Computed values

With PBE, we obtain for OsAlSi (P2₁3) (no spin) a mean atomic volume of 16.6 Å³ per atom.
With r²SCAN, we obtain for Hf₃GeO₈ (I4̄2m) a calculated E_g (direct) of 5.39 eV.
With r²SCAN, we obtain for AgNO₃ (P6₃/m) a calculated density of 4.46 g/cm3, a decomposition energy ΔE_d (compound minus competing phases) of 25 meV/atom and a cohesive energy of 3.51 eV/atom. Experiment gives AgNO3 (Pbca) a density of 4.35 g/cm³ (298 K).
Calculations on Fe2P-type BaCl₂ with r²SCAN yield a mean atomic volume of 29.4 Å³ per atom. Experiment gives BaCl2 (Fm-3m) a volume of 32.95 Å³/atom (diffraction).
With r²SCAN, we obtain for YTh₂Mg₃ (P3̄m1) a bulk modulus B of 50 GPa.
With PBEsol, we obtain for MnGeN₂ (P4̄m2) a mean atomic volume of 11.2 Å³ per atom.
With r²SCAN, we obtain for AgAl4BS8 (F-43m) a mean atomic volume of 17.4 Å³ per atom.
With an optimally tuned hybrid with spin-orbit coupling, we obtain for HfMoO₄(TeO₃) (P3) a calculated VBM–CBM gap of 6.38 eV.